According to HSE06, a (11-20) slab of lanthanum ferrite (LaFeO<sub>3</sub>) in R-3c (10.9 Å thick) has a maximum local spin moment of 4.085 Bohr magnetons.

According to r2SCAN, Cl substituting for O (site 1 of 3) in Rb2MoO4 in C2/m (1 in 16) (remark: doubtful: two programs disagree under PBEsol) has a maximum local spin moment of 0.673 Bohr magnetons.

According to HLE16, Tl<sub>2</sub>ReCl<sub>2</sub>Br<sub>4</sub>(001) surface in C2/m (17.7 Å thick) (remark: not the ground state) has a maximum local spin moment of 2.539 Bohr magnetons.

According to r²SCAN+rVV10, Ag<sub>2</sub>Cr<sub>3</sub>TaS<sub>8</sub> in P2/m (remark: not the ground state) has a maximum local spin moment of 2.872 Bohr magnetons.

According to PBEsol+SOC, a slab model of the (0001) surface of Li<sub>2</sub>NiO<sub>2</sub> (≈10 Å thick, Li → Ag substitution at the outermost Li sites) has a maximum local spin moment of 1.225 Bohr magnetons and a maximum absolute local orbital moment of 0.100 Bohr magnetons.

At the r2SCAN level, In<sub>Pb</sub> in PbTi<sub>3</sub>O<sub>7</sub> in P2<sub>1</sub>/m (sublattice concentration 1/4) shows a maximum local spin moment of 0.145 Bohr magnetons.

At the r²SCAN+rVV10 level, potassium hexafluoroiridate(V) (KIrF<sub>6</sub>) in R-3m shows a maximum local spin moment of 1.060 Bohr magnetons.

At the HSE06 level, Co<sub>3</sub>PtNi<sub>2</sub>(11-20) surface in P3m1 (3.8 Å thick) shows a maximum local spin moment of 2.382 Bohr magnetons.

According to LDA+U, vanadium oxydifluoride (VOF<sub>2</sub>) in Imm2 has a maximum local spin moment of 1.063 Bohr magnetons.

According to HSE06, CdCo<sub>2</sub>F<sub>6</sub>(10-10) surface in P-31m (13.4 Å thick) has a maximum local spin moment of 2.737 Bohr magnetons.

When CoGeO3 (C2/c) is measured, the ordered moment is 2.86 μB (single crystal, for Co, 3 K, single-crystal neutron diffraction). At the PBEsol level, cobalt metagermanate (CoGeO<sub>3</sub>) in C2/c shows a maximum local spin moment of 2.546 Bohr magnetons.

According to SCAN+rVV10, orthorhombic erbium chromite(100) surface (5.5 Å thick) has a maximum local spin moment of 3.059 Bohr magnetons.

According to PBEsol, Ir<sub>Nb</sub> in cubic double perovskite strontium aluminum niobate (sublattice concentration 1/4) (remark: doubtful: two programs disagree under PBEsol) has a maximum local spin moment of 0.777 Bohr magnetons.

At the r²SCAN+rVV10 level, double perovskite La<sub>2</sub>FeCoO<sub>6</sub>(11-20) surface in R-3 (5.4 Å thick) shows a maximum local spin moment of 3.671 Bohr magnetons.

According to AM05, Si<sub>O</sub> (6-fold site) in orthorhombic perovskite potassium niobate (sublattice concentration 1/18) (remark: doubtful: differences from other cells or methods may come from unequal k-meshes, smearings or other settings) has a maximum local spin moment of 0.443 Bohr magnetons.

According to PBEsol+D3(BJ), P<sub>In</sub><sup>0</sup> (site 2 of 3) in In<sub>3</sub>GaP<sub>4</sub> in I2<sub>1</sub>2<sub>1</sub>2<sub>1</sub> (32-atom simulation cell) has a maximum local spin moment of 0.000 Bohr magnetons.